Simulation summary

AgAu2CaIn3Y2 in Imm2, No. 44 by GGA-PBEsol => E_f -0.69 eV atom⁻¹
Ti2Co3Ni4Al5 in P4mm by LDA (remark: doubtful: it includes the strain energy of another functional's geometry) => E_f -0.59 eV atom⁻¹
Ba2Ca7 in P-31m by rSCAN (remark: doubtful: it includes the strain energy of another functional's geometry) => E_f 0.04 eV atom⁻¹
Pd8Pt2Sn in C2/m, No. 12 by GGA-PBEsol => E_f -0.22 eV atom⁻¹
AlO3Y in Pmc21, No. 26 by N12 (remark: doubtful: it includes the strain energy of another functional's geometry) => E_f -3.26 eV atom⁻¹; vs experiment: AlO3Y (perovskite, Pnma): formation enthalpy -1813.4 kJ/mol (298 K)
K4Pt2TeSe3 in Cm by GGA-PBEsol => E_f -0.86 eV atom⁻¹
TiIr2 in Cmmm by HSE (remark: doubtful: it includes the strain energy of another functional's geometry) => E_f -0.95 eV atom⁻¹
La2Au4Zn2AlGa in C222 by r²SCAN+SOC => E_f -0.72 eV atom⁻¹
BaGe3Zn in I4mm, No. 107 by PET-OMat-S (machine-learned potential) => E_f -0.33 eV atom⁻¹
Cu2GdGe2 in I4/mmm, No. 139 by r²SCAN (remark: doubtful: it includes the strain energy of another functional's geometry) => E_f -0.54 eV atom⁻¹
Si3C2Ge in Pmn21 by r²SCAN => E_f 0.05 eV atom⁻¹
Ba3Br5PSr in Imm2, No. 44 by optB88-vdW (remark: doubtful: it includes the strain energy of another functional's geometry) => E_f -2.44 eV atom⁻¹
MgO2Zn in Pna21, No. 33 by PBEsol+D3 (remark: doubtful: it includes the strain energy of another functional's geometry) => E_f -2.14 eV atom⁻¹
B3C3Mo4Sc4 in P-1, No. 2 by PET-OMAD-S (machine-learned potential) => E_f -0.37 eV atom⁻¹
Cu2HgGeSSe3 in Cm by PET-MAD-S 1.6 (machine-learned potential) => E_f -0.32 eV atom⁻¹
orthorhombic O3W in Pbcn, No. 60 by LDA (remark: doubtful: it includes the strain energy of another functional's geometry) => E_f -2.53 eV atom⁻¹; vs experiment: O3W (P21/c): formation enthalpy -842.9 kJ/mol, or -2.184 eV/atom